Simulation summary

## orthorhombic CeNiC₂ (space group Amm2, No. 38)
PBE+D3 results
volume per atom: 12.7 A^3/atom

## B2 zirconium cobalt (space group Pm-3m, No. 221)
DFT (PBEsol) results
volume per atom: 15.4 A^3/atom
measured: volume = 16.29 Å³/atom (diffraction)

## CePt (space group Cmcm)
revPBE results
volume per atom: 24.2 A^3/atom
measured: volume = 23.78 Å³/atom (diffraction)

## monoclinic Ni₃Sn₄ (space group C2/m, No. 12)
OFR2 results
volume per atom: 17.5 A^3/atom
measured: volume = 17.86 Å³/atom (diffraction)